First-principles data

Calculations on Lu3SeSF5 (space group P63mc) with DFT-HSE06 yield a calculated band gap of 3.57 eV.
With DFT-r2SCAN, we obtain for CaRhF6 (space group R-3, no. 148) a calculated band gap of 0.37 eV.
Calculations on BaGa2SiS6 (space group P1, no. 1) with DFT-HSE06 yield a calculated band gap of 3.75 eV. When BaGa2SiS6 (trigonal, R3) is measured, the band gap is 3.75 eV.
Calculations on BaCd2As2 (space group I4/mmm, no. 139) with DFT-HSE06 yield a calculated band gap of 0.44 eV. When BaCd2As2 (P-3m1) is measured, the band gap is 0.73 eV (powder, photoluminescence).
With r²SCAN+U, we obtain for FeCr2O4 (space group I41/amd, no. 141) a calculated band gap of 1.97 eV. In experiments on FeCr2O4 (Fddd), the band gap is 2.5 eV (single crystal, 10 K, optical conductivity onset from reflectivity).
With DFT-r2SCAN, we obtain for Ca3Al4Si2 (space group P-62m, no. 189) a calculated band gap of 0.00 eV.
Calculations on K2ZnS2 (space group Ibam, no. 72) (start: r²SCAN) with GW (G₀W₀@r²SCAN) yield a calculated band gap of 4.56 eV. Experiment gives K2ZnS2 (Ibam) an optical gap of 3.9 eV (powder, diffuse reflectance).
With HSEsol, we obtain for KSr3GeCl3 (space group Pm-3m, no. 221) a calculated band gap of 0.49 eV.
With DD-r²SCANH, we obtain for Al2Si2O5(OH)4 (space group P1) a calculated band gap of 9.73 eV.
Calculations on ReFeB (space group Pnma, no. 62) with DFT-PBE yield a calculated band gap of 0.00 eV.
Calculations on Be2SiO4 (space group Imma, no. 74) with DFT-HSE06 yield a calculated band gap of 8.49 eV. As measured, Be2SiO4 (R-3) has a band gap of 8.5 eV (single crystal, 300 K, estimate from VUV reflection and luminescence excitation spectra).
Calculations on Li4SbS2I3 (space group P21, no. 4) with DFT-HSE06 yield a calculated band gap of 2.67 eV.
Calculations on Ca3As2 (space group P-3m1, no. 164) with DD-r²SCANH with spin-orbit coupling yield a calculated band gap of 2.15 eV.
Calculations on KSrRh4As4 (space group P4/mmm, no. 123) with DFT-r2SCAN yield a calculated band gap of 0.00 eV.
Calculations on RaBaBr4 (space group I41/amd, no. 141) with r²SCAN+rVV10 yield a calculated band gap of 4.95 eV.
Calculations on Al(OH)3 (space group Cc, no. 9) with r²SCAN+D4 yield a calculated band gap of 6.37 eV.
Calculations on Li4Fe5MoO10 (space group C2, no. 5) with r²SCAN+U yield a calculated band gap of 0.91 eV.
Calculations on Lu2Mo3O12 (space group C2/c) with DD-r²SCANH with spin-orbit coupling yield a calculated band gap of 5.43 eV.
With DFT-HSE06, we obtain for Sr2PCl (space group R-3m, no. 166) a calculated band gap of 2.23 eV.
With HSEsol, we obtain for Ge3SeS5 (space group Cc, no. 9) a calculated band gap of 3.14 eV.
Calculations on KGaGe2Se6 (space group P1, no. 1) with DFT-HSE06 yield a calculated band gap of 2.66 eV.
Calculations on LiLaTiO4 (space group I-4) with DD-r²SCANH with spin-orbit coupling yield a calculated band gap of 6.80 eV.
With DD-r²SCANH, we obtain for Mg(ClO4)2·4H2O (space group C2/m) a calculated band gap of 10.81 eV.
With r²SCAN+rVV10, we obtain for Ga4SeS5 (space group P1, no. 1) a calculated band gap of 2.24 eV.